Simulation summary

formula, space group, system, theory, result, experiment
ordered Mg0.5Cd0.5S, R-3m, -0.75% biaxial strain parallel to (0001), GGA-PBE, a 3.769 Å; unit cell dimension c 18.71 Å; D_calc 4.347 g cm⁻³; average nearest-neighbor distance ⟨d_NN⟩ 2.652 Å; shortest Cd nearest-neighbour distance 2.728 Å; distance from Cd to its farthest first-shell neighbor 2.728 Å, -
GaTaAs2Cl2, Pm, at a pressure of 1 GPa, PBE+D3(BJ), a 5.663 Å; cell parameter along the b axis 3.500 Å; unit cell dimension c 6.308 Å; D_calc 6.279 g cm⁻³; average nearest-neighbor distance ⟨d_NN⟩ 2.533 Å; first-shell ⟨d⟩ at the Cl site 2.608 Å, -
ordered Mg0.625Hg0.375S0.5Se0.5, R3m, -, GGA-PBE, a 4.207 Å; unit cell dimension c 82.58 Å; D_calc 4.595 g cm⁻³; average nearest-neighbor distance ⟨d_NN⟩ 2.552 Å; shortest Mg nearest-neighbour distance 2.466 Å; distance from Mg to its farthest first-shell neighbor 2.600 Å, -
TaW6, Fmmm, -, GGA-PBE, a 3.196 Å; cell parameter along the b axis 4.531 Å; unit cell dimension c 31.63 Å; D_calc 18.62 g cm⁻³; average nearest-neighbor distance ⟨d_NN⟩ 2.748 Å; shortest Ta nearest-neighbour distance 2.772 Å, -
SrCd3F8, Pm-3m, -, GGA-PBEsol, a 5.490 Å; D_calc 5.790 g cm⁻³; average nearest-neighbor distance ⟨d_NN⟩ 2.364 Å; shortest F nearest-neighbour distance 2.357 Å; distance from F to its farthest first-shell neighbor 2.818 Å, -
Cu2S (dicopper sulfide), Fm-3m, -, GGA-PBE, a 5.597 Å; D_calc 6.028 g cm⁻³; average nearest-neighbor distance ⟨d_NN⟩ 2.424 Å, "a = 5.725 Å (high digenite, cubic), density 5.6 g/cm³ (β, cubic CaF2 type)"
MgCd3Zn2O6, P3m1, -, GGA-PBE, a 3.445 Å; unit cell dimension c 34.12 Å; D_calc 5.571 g cm⁻³; average nearest-neighbor distance ⟨d_NN⟩ 2.062 Å; shortest Cd nearest-neighbour distance 2.185 Å; distance from Cd to its farthest first-shell neighbor 2.240 Å, -
SnPt2Se6, -, atomically thin sheet, GGA-PBE, a 3.788 Å; cell parameter along the b axis 19.58 Å; average nearest-neighbor distance ⟨d_NN⟩ 2.550 Å; z_max − z_min of the atomic positions 3.029 Å, -
Hf2Zr3TiN6, P3m1, -, GGA-PBEsol, a 3.169 Å; unit cell dimension c 15.53 Å; D_calc 9.377 g cm⁻³; average nearest-neighbor distance ⟨d_NN⟩ 2.224 Å; shortest Hf nearest-neighbour distance 2.221 Å; distance from Hf to its farthest first-shell neighbor 2.227 Å, -
ordered YIn0.5Ga0.5O3, P-6m2, -1% biaxial strain parallel to (0001), GGA-PBEsol, a 3.554 Å; unit cell dimension c 11.94 Å; D_calc 5.827 g cm⁻³; average nearest-neighbor distance ⟨d_NN⟩ 2.056 Å; shortest Ga nearest-neighbour distance 1.869 Å; distance from Ga to its farthest first-shell neighbor 2.052 Å, -
ordered Sc0.4In0.4Al0.2N, R3m, +1.2% biaxial strain parallel to (0001), GGA-PBEsol, a 3.199 Å; unit cell dimension c 38.44 Å; D_calc 6.091 g cm⁻³; average nearest-neighbor distance ⟨d_NN⟩ 2.226 Å; shortest In nearest-neighbour distance 2.293 Å; distance from In to its farthest first-shell neighbor 2.334 Å, -
Bi2O3 (bismuth trioxide), P-3m1, -, r²SCAN, a 3.864 Å; unit cell dimension c 5.941 Å; D_calc 10.07 g cm⁻³; average nearest-neighbor distance ⟨d_NN⟩ 2.373 Å, "Bi2O3 (bismite, P21/c): density 9200 kg/m³ (298 K)"
RuV2WO10, Pmn21, +3% biaxial strain parallel to (001), r²SCAN, a 5.632 Å; cell parameter along the b axis 12.00 Å; unit cell dimension c 6.526 Å; D_calc 4.118 g cm⁻³; average nearest-neighbor distance ⟨d_NN⟩ 1.760 Å; shortest Ru nearest-neighbour distance 1.763 Å, -
ordered GaTe0.25Se0.25S0.5, Fmm2, -0.5% axial strain in the [001] direction, r²SCAN, a 6.253 Å; cell parameter along the b axis 10.95 Å; unit cell dimension c 11.47 Å; D_calc 4.648 g cm⁻³; average nearest-neighbor distance ⟨d_NN⟩ 2.532 Å; shortest S nearest-neighbour distance 2.305 Å, -
InAl5N6, P3m1, -2.4% biaxial strain parallel to (0001), LDA, a 3.076 Å; unit cell dimension c 15.56 Å; D_calc 4.348 g cm⁻³; average nearest-neighbor distance ⟨d_NN⟩ 1.885 Å; shortest Al nearest-neighbour distance 1.854 Å; distance from Al to its farthest first-shell neighbor 1.881 Å, -
Sr2ZrVS6, P-3m1, -, GGA-PBE, a 6.697 Å; unit cell dimension c 5.931 Å; D_calc 3.674 g cm⁻³; average nearest-neighbor distance ⟨d_NN⟩ 2.562 Å, -
ordered Mg0.5Zn0.5O, P-6m2, -, GGA-PBEsol, a 3.475 Å; unit cell dimension c 4.281 Å; D_calc 4.513 g cm⁻³; average nearest-neighbor distance ⟨d_NN⟩ 2.006 Å; shortest Zn nearest-neighbor distance 2.006 Å, -
CsPt2Se3, R-3m, -, GGA-PBE, a 7.552 Å; unit cell dimension c 21.84 Å; D_calc 7.020 g cm⁻³; average nearest-neighbor distance ⟨d_NN⟩ 2.676 Å; shortest Pt nearest-neighbour distance 2.476 Å; distance from Pt to its farthest first-shell neighbor 2.550 Å, -
ordered Hg0.5Zn0.5Se0.5Te0.5, R3m, -, GGA-PBE, a 4.404 Å; unit cell dimension c 21.46 Å; D_calc 6.530 g cm⁻³; average nearest-neighbor distance ⟨d_NN⟩ 2.588 Å; shortest Hg nearest-neighbour distance 2.721 Å; distance from Hg to its farthest first-shell neighbor 2.845 Å, -
monoclinic NbTe2, C2/m, at 1.5 GPa, PBE+D3(BJ), a 14.22 Å; cell parameter along the b axis 3.582 Å; unit cell dimension c 9.104 Å; D_calc 7.908 g cm⁻³; average nearest-neighbor distance ⟨d_NN⟩ 2.732 Å; shortest Te nearest-neighbour distance 2.668 Å, "NbTe2 (C2/m): a = 19.39, b = 3.64, c = 9.38 Å (powder, X-ray diffraction, on the paper's own axes); NbTe2 (C2/m) at ambient pressure: density 7.6 g/cm³"
Ga2AlN3, P3m1, -, GGA-PBEsol, a 3.158 Å; unit cell dimension c 15.37 Å; D_calc 5.215 g cm⁻³; average nearest-neighbor distance ⟨d_NN⟩ 1.920 Å; shortest Al nearest-neighbour distance 1.896 Å; distance from Al to its farthest first-shell neighbor 1.915 Å, -
Hf2ZrSnO8, Cmmm, at a pressure of 3 GPa, GGA-PBE, a 6.827 Å; cell parameter along the b axis 6.858 Å; unit cell dimension c 6.460 Å; D_calc 7.630 g cm⁻³; average nearest-neighbor distance ⟨d_NN⟩ 2.085 Å; shortest Zr nearest-neighbour distance 2.098 Å, -
Zr3Mn2Ge6, Pmmn, -, GGA-PBE, a 5.393 Å; cell parameter along the b axis 7.975 Å; unit cell dimension c 8.755 Å, -
ordered In0.25Ga0.25Al0.5N, P3m1, -, GGA-PBEsol, a 3.223 Å; unit cell dimension c 21.13 Å; D_calc 5.147 g cm⁻³; average nearest-neighbor distance ⟨d_NN⟩ 1.929 Å; shortest In nearest-neighbour distance 2.069 Å; distance from In to its farthest first-shell neighbor 2.176 Å, -